DFT results

Crystal & Symmetry & Case & Functional & Remark & Result & measured \\
\hline
tetragonal Ba4Ga4SnSe12 & P-421c & geometry optimized at the r²SCAN+rVV10 level & B3LYP & - & calculated smallest direct band-gap energy E_g,dir 2.72 eV & band gap = 2.16 eV (tetragonal) \\
Ca12Al14O33 & I-4 & - & MS2 & - & volume per atom 14.5 Å3/atom & - \\
zinc-blende HgSe & F-43m & - & DFT (PBEsol) & - & volume per atom 28.8 Å3/atom & volume = 27.98 Å³/atom (diffraction) \\
monticellite (CaMgSiO4) & Pnma & - & r²SCAN+rVV10 & - & calculated electronic band gap 5.42 eV & - \\
monoclinic BiVO2(SeO3)2 & P21/c & - & DFT (PBEsol) & - & unit-cell edge length a 6.802 Å; lattice parameter b 7.127 Å; unit-cell parameter c 27.099 Å; unit cell parameter beta 90.49 deg & - \\
wurtzite CdS & P63mc & - & DFT (PBEsol) & without LO-TO splitting & highest Γ-point phonon frequency 295 cm^-1 & CdS (F-43m): highest zone-centre phonon = 246 cm⁻¹ (film, 4.1 nm, 100 K, in situ resonant Raman) \\
MgAl2O4 spinel & - & - & HSEsol & without LO-TO splitting & highest Γ-point phonon frequency 781 cm^-1 & highest zone-centre phonon = 782 cm⁻¹ (cubic spinel, single crystal, Raman spectroscopy) \\
hexagonal Nb4AlC3 & P63/mmc & - & vdW-DF-cx & - & unit-cell edge length a 3.128 Å; unit-cell parameter c 24.194 Å & a = 3.13, c = 24.121 Å (powder, X-ray diffraction) \\
hexagonal Zr5Sn3 & P63/mcm & - & PBE+D3 & - & enthalpy of formation -0.62 eV/atom & formation enthalpy = -569.6 kJ/mol, or -0.7379 eV/atom (direct synthesis calorimetry) \\
Ba3MgTa2O9 & P-3m1 & - & B3LYP & of the electrons alone, at long wavelengths & real part of the refractive index 2.00; linear birefringence 0.0225 & - \\
scheelite HfGeO4 & - & - & BEEF-vdW & - & B_0 208 GPa & bulk modulus = 242 GPa \\
half-Heusler MnNiSb & F-43m & - & r²SCAN0 & - & enthalpy of formation -0.42 eV/atom & - \\
monoclinic CrP4 & C2/c & - & DFT (LDA) & - & longitudinal elastic wave velocity 8.49 km/s; shear wave velocity 5.25 km/s; θ_D 701 K & - \\
cubic YCu & Pm-3m & - & DFT (LDA) & - & enthalpy of formation -0.23 eV/atom & formation enthalpy = -39 kJ/mol \\
MnWO4 & P2/c & - & r²SCAN+U & - & B_0 139 GPa & bulk modulus = 131 GPa (single crystal, high-pressure single-crystal diffraction of Macavei and Schulz) \\
cubic ZrB12 & Fm-3m & - & BLYP & - & volume per atom 8.0 Å3/atom & volume = 7.82 Å³/atom (293 K, diffraction) \\
cubic SrF2 & Fm-3m & - & PBE0 & - & elastic modulus C33 124 GPa; elastic modulus C44 31.3 GPa; elastic modulus C66 31.3 GPa & C44 = 31.7 GPa (single crystal) \\
Ba2ZrS4 & I4/mmm & - & MS2 & - & calculated electronic band gap 0.87 eV & - \\
monoclinic LuCd4O(BO3)3 & Cm & - & HSEsol & - & unit-cell edge length a 7.844 Å; lattice parameter b 15.582 Å; unit-cell parameter c 3.422 Å; unit cell parameter beta 99.71 deg & - \\
triclinic K2Au2SnS4 & P-1 & - & SCAN & - & volume per atom 27.3 Å3/atom & volume = 26.85 Å³/atom (diffraction) \\
sperrylite (PtAs2) & - & - & PBE0 & - & calculated electronic band gap 1.23 eV & band gap = 0.8 eV (thermal gap) \\
C15 TaCo2 & Fd-3m & - & vdW-DF-cx & - & enthalpy of formation -0.25 eV/atom & - \\
O'3-NaNiO2 & - & - & r²SCAN+U & - & elastic modulus C33 215 GPa; elastic modulus C44 72.3 GPa; elastic modulus C66 87.4 GPa & - \\
scheelite-type BaWO4 & I41/a & - & revPBE & - & B_0 48 GPa & bulk modulus = 52 GPa (scheelite, 300 K, powder x-ray diffraction under pressure) \\